Simulation summary

[DFT (PBE)] rocksalt HfN (Fm-3m, no. 225): D(E) averaged from about 0.2 eV below to about 0.2 eV above EF = 0.312 states/eV per atom
[DFT (LDA)] NiFe5 (P-6m2, no. 187): D(E) averaged from about 0.2 eV below to about 0.2 eV above EF = 1.418 states/eV per atom, highest spin magnetic moment among all atomic sites = 0.000 μB
[DFT (PBE)] Al2LuLaO6 (I-42m, no. 121), uniaxial strain ε = +2% along [110]: energy relative to the unstrained structure = 2.887 meV atom⁻¹, axial stress under uniaxial loading (tensile positive) = 4.251 GPa
[vdW-DF-C09] AlRuBi2O6 (R-3, no. 148): D(E) averaged from about 0.2 eV below to about 0.2 eV above EF = 0.445 states/eV per atom, spin polarization ratio near the Fermi energy = -80.76 %, highest spin magnetic moment among all atomic sites = 0.686 μB
[PET-MAD-S 1.6+D3(BJ) (machine-learned potential)] Al4SbAs3 (P-43m), on the lattice of Ga4SbAs3: GH = 36.94 GPa, VRH Young's modulus = 93.46 GPa, elastic constant C11 = 98.89 GPa, elastic constant C12 = 49.96 GPa, elastic constant C44 = 48.70 GPa, Poisson's ratio (Voigt–Reuss–Hill average) = 0.265
[PET-OMAD-S (machine-learned potential)] BiP (R3m, no. 160): lowest q = 0 optical phonon frequency ν_opt (minus sign if imaginary) = 150.7 cm⁻¹
[DFT (PBE)] NaCl-type LiI (remark: without LO-TO splitting): highest Γ-point phonon frequency = 120 cm⁻¹ [experimental value: LiI (Fm-3m): highest zone-centre phonon = 144 cm⁻¹ (film, far-infrared transmission)]
[DFT (PBEsol)] VTa3Te8 (P3m1, no. 156): D(E) averaged from about 0.4 eV below to about 0.4 eV above EF = 0.669 states/eV per atom, spin polarization ratio near the Fermi energy = -5.91 %, highest spin magnetic moment among all atomic sites = 0.778 μB
[RPBE] RhCuAl6 (P-6m2), at 2.5 GPa: average volume per atom = 15.5 Å³ per atom
[DFT (PBE)] WMoTe4, sheet, +1.6% biaxial strain in its plane (remark: without LO-TO splitting): highest Γ-point phonon frequency = 274 cm⁻¹
[DFT (PBEsol)] SiO2 (Fddd): average volume per atom = 13.9 Å³ per atom [experimental value: SiO2 (P3121): volume = 12.58 Å³/atom (diffraction)]
[DFT (LDA)] Ga4Fe2WNbGe4 (I-42m, no. 121) (remark: not the ground state): D(E) averaged from about 0.4 eV below to about 0.4 eV above EF = 0.675 states/eV per atom, spin polarization ratio near the Fermi energy = -19.82 %, highest spin magnetic moment among all atomic sites = 1.427 μB
[DFT (PBE)] spinel ZnCr2S4 (Fd-3m), -0.5% uniaxial strain along [001] (remark: without LO-TO splitting): highest Γ-point phonon frequency = 367 cm⁻¹
[DFT (r2SCAN)] LiF, uniaxial strain ε = +1% along [001]: energy relative to the unstrained structure = 0.017 meV atom⁻¹, axial stress under uniaxial loading (tensile positive) = 1.152 GPa
[WC] MgCu2 (I4/mmm), -3% uniaxial strain along [100] (remark: doubtful): energy relative to the unstrained structure = 0.591 meV atom⁻¹
[optB86b-vdW] Nb2CN (Pm, no. 6), -3% equibiaxial strain in (100): D(E) averaged from about 0.4 eV below to about 0.4 eV above EF = 0.382 states/eV per atom
[DFT (PBEsol)] SnNbS2Se2, two-dimensional (2D) nanosheet: average distance from each atom to its closest neighbor = 2.523 Å, vertical distance between the top and bottom atoms = 3.203 Å, lattice constant a = 3.560 Å, unit cell dimension b = 6.507 Å, average of the 6 shortest interatomic distances from the Nb site = 2.553 Å
[DFT (PBEsol)] TaSnS3Se, sheet: electron work function = 5.36 eV
[HSE06@PBE] ZrPbO3 (Amm2, no. 38), uniaxial strain ε = +0.75% along [010]: calculated E_gap = 3.64 eV
[hybrid DFT (HSE06)] BiLiBr4, two-dimensional (2D) nanosheet, in-plane εxx = εyy = +0.5%: E_vac − E_CBM = 4.30 eV
[DFT (PBE)] MoSSe, sheet, -1% biaxial strain in its plane: average distance from each atom to its closest neighbor = 2.451 Å, vertical distance between the top and bottom atoms = 3.255 Å, minimum first-shell coordination distance d_min of S = 2.412 Å, maximum first-shell bond length around sulfur = 2.412 Å
[PET-OMAD-S (machine-learned potential)] VZrC2 (R-3m, no. 166), uniaxially strained by -3.6% along [11-20], zero transverse strain: energy relative to the unstrained structure = 21.50 meV atom⁻¹, axial stress under uniaxial loading (tensile positive) = -18.86 GPa
[HSEsol] WLi2O3 (C2/c, no. 15), in the Li2CrO3 lattice: calculated E_gap = 0.00 eV
[hybrid DFT (HSE06)] AlInN2 (P4/nmm): calculated E_gap = 2.53 eV [experimental value: Al0.5In0.5N (alloy, wurtzite, P63mc): optical gap = 2.56 eV (film, sputtered on sapphire, degenerate n-type 10^20-10^21 cm-3, Burstein-Moss shifted)]